Calculated properties

1. PtRhO4 (Cmmm, No. 65): PW91 computed band gap 0.00 eV
2. calcium oxide, (001)-oriented slab, approximately 14 Å thick: RPBE computed band gap 2.80 eV
3. TiPbCl6 (R3, No. 146): HSE03 computed band gap 2.87 eV
4. calcium diantimonide, (010)-oriented slab, approx. thickness 9 Å, Mg instead of the outermost Ca: r2SCAN meta-GGA computed band gap 0.00 eV
5. B2CTe (R3m): DFT-LDA computed band gap 0.00 eV
6. Sc2S2Se (I-4m2): DFT-LDA computed band gap 0.27 eV
7. BiAu3 (Pmmn, No. 59): DFT-LDA computed band gap 0.00 eV
8. GeSb2Se2Te2 (R3m, No. 160): GGA-PBE (remark: doubtful: the gap is so narrow that the bands may be crossed or inverted) computed band gap 0.07 eV
9. HfSeS (C2/m, No. 12): HSE06@PBE computed band gap 1.35 eV
10. AgAlCl4 (C2/m): PBE+D3 computed band gap 3.12 eV
11. Zn4SSe3(11-20) (R3m, No. 160), 3.9 Å thick: r2SCAN meta-GGA computed band gap 3.02 eV
12. PbZnPF (P4/nmm), (100) surface, 5.9 Å film: GLLB-SC computed band gap 1.84 eV
13. Sc2O3 (R-3c): AM05 computed band gap 4.17 eV [experimental value: Sc2O3 (Ia-3): band gap = 6.3 eV]
14. MoSSe (Cm, No. 8), two-dimensional structure, 2-layer-thick film: HSE06@PBE computed band gap 1.65 eV [experimental value: MoSSe (P3m1): optical gap = 1.68 eV (film, 1 layer, photoluminescence)]
15. MgZn5S2Se3Te (Pm): GGA-PBEsol computed band gap 0.77 eV
16. HgCdS2(11-20) (R3m, No. 160), 4.1 Å thick: HSE06@PBE computed band gap 2.49 eV